With BEEF-vdW, we obtain for Ag6Si (#123) a formation energy from the elements of 0.1 eV/atom.
With r2SCAN, we obtain for KLaCl4 (P4/mmm) a formation energy from the elements of -2.6 eV/atom.
With BEEF-vdW, we obtain for Ti2Co3Ga (#166) a mean atomic volume of 13 Å3/atom.
Calculations on TlInSe (#12) (under biaxial strain of +1.5% in the (001) plane) with PBEsol yield a mean atomic volume of 28 Å3/atom.
With PET-MAD-S 1.6 (machine-learned potential), we obtain for NiTe2 (#205) a shear modulus (VRH average) of 33.87 GPa, a Young's modulus (Voigt–Reuss–Hill average) of 88.55 GPa, a C11 of 124.9 GPa, a C12 of 52.37 GPa, a C44 of 32.35 GPa and a Voigt-Reuss-Hill Poisson ratio ν_VRH of 0.307.
With r2SCAN, we obtain for Hf3CrN4 (#166) a net spin moment of 0.3 Bohr magnetons per atom.
With r2SCAN, we obtain for RaCr2Bi2 (#139) (pressurized to 2 GPa) a mean atomic volume of 29 Å3/atom.
With PBEsol, we obtain for FePt4PdAs (#123) (remark: doubtful) a magnetocrystalline anisotropy energy (positive for an easy axis) of -0.302 meV atom⁻¹.
Calculations on Hf4AuHgC2 (P-6m2) with MS-B86bl yield a formation energy from the elements of -0.7 eV/atom.
With PBEsol, we obtain for Li2NaTa3O9 (P-3m1) a mean atomic volume of 12 Å3/atom.
Calculations on SnZnSSe (#10) with MS-B86bl yield a mean atomic volume of 22 Å3/atom.
With PBEsol, we obtain for ordered Hf0.75Zr0.25O2 (#115) (-3% equibiaxial strain in (110), other strain components zero) a strain energy per atom of 34.39 meV atom⁻¹ and an average in-plane normal stress (+ tensile, − compressive) of -17.87 GPa.
With r²SCAN+D3(BJ), we obtain for C2H6Cl5SeTa (#36) (pressurized to 0.5 GPa) a mean atomic volume of 16 Å3/atom.
Calculations on Ta4TiC5 (#166) with PBEsol yield a DOS near EF (about ±0.2 eV) of 0.284 states/eV per atom.
With SevenNet-l3i5 (machine-learned potential), we obtain for Mn3CuAl4 (#47) (under biaxial strain of +1.2% in the (001) plane) a strain energy per atom of 2.797 meV atom⁻¹ and an average in-plane normal stress (+ tensile, − compressive) of 2.851 GPa.
Calculations on TiGeSe (#129) (+1% [100] uniaxial strain) with BEEF-vdW yield a mean atomic volume of 18 Å3/atom.
With WC, we obtain for Rb2SnSe2O8 (#166) an electron band mass of 0.60 m_0.
With r2SCAN, we obtain for PdCoNiAuIn6 (Pm) (+3% biaxial strain in the (001) plane, other dimensions held) a ⟨dNN⟩ of 2.751 Å, a shortest bond length from In to its first coordination sphere of 2.726 Å and a maximum distance from In to its first-shell neighbors of 3.492 Å.
With optPBE-vdW, we obtain for FeMn2Pt3 (P3m1) (remark: not the ground state) a DOS near EF (about ±0.2 eV) of 1.060 states/eV per atom, a spin polarization around the Fermi energy of 10.20 % and a maximum local spin moment of 3.449 μ_B.
Calculations on RbSrRhF6 (#216) with PET-MAD-S 1.6 (machine-learned potential) yield a formation energy from the elements of -2.9 eV/atom.
With r²SCAN+rVV10, we obtain for C14H12Ag2F6N4O4 (#2) a formation energy from the elements of -0.6 eV/atom.
Calculations on SrLaCuS3 (Cmcm) (+1.6% uniaxial strain along [010]) with r2SCAN yield a calculated band gap of 1.7 eV. Experimentally, unstrained SrLaCuS3 (alloy, Pnma) has a band gap of 1.86 eV (diffuse reflectance).
Calculations on C6H4Br2O2Se (#7) with MS-B86bl (remark: doubtful) yield a hole effective mass (harmonic mean over directions) of 5.204 m_0.
Calculations on La2NiHgO6 (#148) with r2SCAN yield a formation energy from the elements of -2.2 eV/atom.